First-principles data

SiGe3N4O2 in P1 was studied in GGA-PBE, where its bulk modulus B equals 87 GPa.
Within r²SCAN, Si3Ge5 in P-43m, no. 215 is found to have a bulk modulus B of 83 GPa.
Within MACE-MPA-0 (machine-learned potential), CsRbTl2Bi4O8 in C2, no. 5 is found to have a bulk modulus B of 14 GPa.
Within GGA-PBEsol, Ag2CuIn intermetallic in P3m1, no. 156 is found to have a bulk modulus B of 100 GPa.
Within SevenNet-0 (machine-learned potential), SnPb2HgSeTe3 in Pm, no. 6 is found to have a bulk modulus B of 22 GPa.
CoAg3 in Pm-3m was studied in MACE-MPA-0 (machine-learned potential), where its bulk modulus B equals 100 GPa.
Within optB88-vdW, ZnSiN2 (zinc silicon nitride) in P3m1, no. 156 is found to have a bulk modulus B of 159 GPa.
Within SevenNet-0 (machine-learned potential), MgCd4HgS6 in Cm is found to have a bulk modulus B of 52 GPa.
Within SevenNet-l3i5 (machine-learned potential), Ti5CoIn2N2 in I4/mmm (remark: not the ground state) is found to have a bulk modulus B of 140 GPa.
YB2C2 in P4/mbm, no. 127 was studied in PET-MAD-S 1.6 (machine-learned potential), where its bulk modulus B equals 178 GPa. Experiment gives it a bulk modulus of 116 GPa (polycrystal).
Y2SSe2 in P-6m2, no. 187 was studied in MACE-MPA-0 (machine-learned potential), where its bulk modulus B equals 47 GPa.
Within GGA-PBEsol, Zn6SeS2Te3 in P31m, no. 157 is found to have a bulk modulus B of 59 GPa.
Within GGA-PBE, diamond cubic silicon in Fd-3m, no. 227 is found to have a bulk modulus B of 89 GPa. As measured, it has a bulk modulus of 99 GPa (diamond).
CoNi2Cu2 intermetallic in I4/mmm, no. 139 was studied in PET-OMat-S (machine-learned potential), where its bulk modulus B equals 177 GPa.
HgZn7Se7S in Pm, no. 6 was studied in SevenNet-l3i5 (machine-learned potential), where its bulk modulus B equals 56 GPa.
Within MACE-MPA-0 (machine-learned potential), Al2PSb in Cm, no. 8 is found to have a bulk modulus B of 70 GPa.